Computed values

r²SCAN gives Hf2TiRu3Fe3Si3 [Imm2] a calculated smallest direct gap of 0.643 eV.
HSE gives RuV2TiN4 [P-3m1] a calculated band gap of 0.00 eV.
HSE06+D3(BJ) gives Y2OS2 [Cmc21] an incompressibility of 104 GPa.
GGA-PBEsol predicts that NiHfP [P-6m2] ((0001) in-plane biaxial strain of +1.2%) has a density of states N(E) averaged over approximately EF ± 0.2 eV of 0.553 states/eV per atom, an avg. Fermi velocity vF of 4.239 10⁵ m/s, a strain-induced change in total energy of 4.719 meV atom⁻¹ and a mean biaxial stress (tension positive) of 4.567 GPa.
PET-OMAD-S (machine-learned potential) predicts that Al2Ca3Se6 [R3] has a wavenumber of the lowest-lying optical phonon at the Brillouin zone centre (negative if imaginary) of 40.11 cm^-1.
HSE gives HgCu2SiSeS2Te [Cm] a min. Se–1NN distance of 2.297 Å and a longest Se bond length in the first coordination shell of 2.610 Å.
HSE predicts that Ga4SrO7 [C2/c] (uniaxial strain ε = +1.6% along [001]) has a longest O bond length in the first coordination shell of 1.892 Å and a mean ε_trans of -0.435 %.
HSE predicts that IrNi2 [P-6m2] (remark: doubtful) has a ΔEf of -0.01 eV/atom.
optPBE-vdW gives Ga2CoRh3 [P2/m] an average volume per atom of 13.7 Å^3/atom.
EV93 gives Tl2CaF4 [I4/mmm] an average electronic part of the relative permittivity of 2.964, an isotropically averaged refractive index n(λ → ∞) of 1.722 and a double refraction (ne − no) of 0.036.
r²SCAN gives AlZn2Y [Amm2] a density of states N(E) averaged over approximately EF ± 0.2 eV of 0.318 states/eV per atom.
HISS gives AlY2Si3 [Imm2] a calculated band gap of 0.00 eV.
PET-OMAD-S (machine-learned potential) gives RbY2AgS4 [P-6m2] an average volume per atom of 23.5 Å^3/atom.
GGA-PBEsol predicts that rock salt tantalum(II) oxide (same cell size and shape as TaC) has a density of states N(E) averaged over approximately EF ± 0.2 eV of 0.645 states/eV per atom and an avg. Fermi velocity vF of 8.098 10⁵ m/s.
PBEsol+SOC predicts that α-Sr2VO4 [I4/mmm] has a density of states N(E) averaged over approximately EF ± 0.2 eV of 0.323 states/eV per atom, a largest on-site spin moment of 0.731 μ_B and a largest magnitude of the atomic orbital moment μL of 0.025 μ_B.
GGA-PBEsol gives Al2Ag3Au3 [P-62m] a density of states N(E) averaged over approximately EF ± 0.2 eV of 0.243 states/eV per atom.
GGA-PBEsol gives Sn3Si [Pmma] a wavenumber of the lowest-lying optical phonon at the Brillouin zone centre (negative if imaginary) of 33.86 cm^-1.
HSE gives Al3Pd2Sr [P6/mmm] (remark: without LO-TO splitting) an ω_max(Γ) of 363 cm^-1.
PET-OMat-S (machine-learned potential) gives Zn2NaKP2 [P-3m1] an average volume per atom of 22.8 Å^3/atom.
OFR2 predicts that PtPdSr2Ge6 [Amm2] has a density of states N(E) averaged over approximately EF ± 0.4 eV of 0.328 states/eV per atom.
SG4 gives ZnLi2Br2Cl2 [Cmm2] a speed of sound (longitudinal, polycrystalline) of 2.783 km/s, a polycrystalline transverse sound velocity of 1.477 km/s and an elastic Debye temperature θD of 167.9 K.
rigid-ion Morse (force field) predicts that LiNbO3-type MgTiO3 [R3c] (remark: without LO-TO splitting) has an ω_max(Γ) of 822 cm^-1. In the lab, MgTiO3 (R-3) shows a highest zone-centre phonon of 714 cm⁻¹ (powder, 293 K, Raman spectroscopy).
r2SCAN+SOC predicts that SrLi2GeSe2S2 [Fmm2] has a calculated band gap of 2.13 eV.
GGA-PBEsol predicts that PdCo4Mn [P2/m] has a net spin moment of 1.68 Bohr magnetons per atom.